Measurements on Ag2Te (P21/c) find a volume of 22.56 Å³/atom (297 K, diffraction). r2SCAN predicts that β-Ag2Te (P2_1/c) has an average volume per atom of 23.1 A^3/atom. r2SCAN+rVV10 predicts that In5Se8 (F-43m) has an average volume per atom of 26.7 A^3/atom. In experiments on ZnTa2O6 (Pbcn), the volume is 11.32 Å³/atom (diffraction). r2SCAN gives tri-α-PbO2-type ZnTa2O6 an average volume per atom of 11.4 A^3/atom. r2SCAN+rVV10 gives La3ScO6 (R-3) an average volume per atom of 16.4 A^3/atom. r2SCAN+rVV10 gives Ca6Sn2O (Fm-3m) an average volume per atom of 26.1 A^3/atom. r2SCAN+rVV10 predicts that half-Heusler ScNiBi (F-43m) has an average volume per atom of 19.7 A^3/atom. r2SCAN+rVV10 gives Bi8CdSnGe6Se20 (P3m1) (ISPIN = 1) an average volume per atom of 26.2 A^3/atom. r2SCAN gives ScTi9N9 (P-1) an average volume per atom of 10.1 A^3/atom.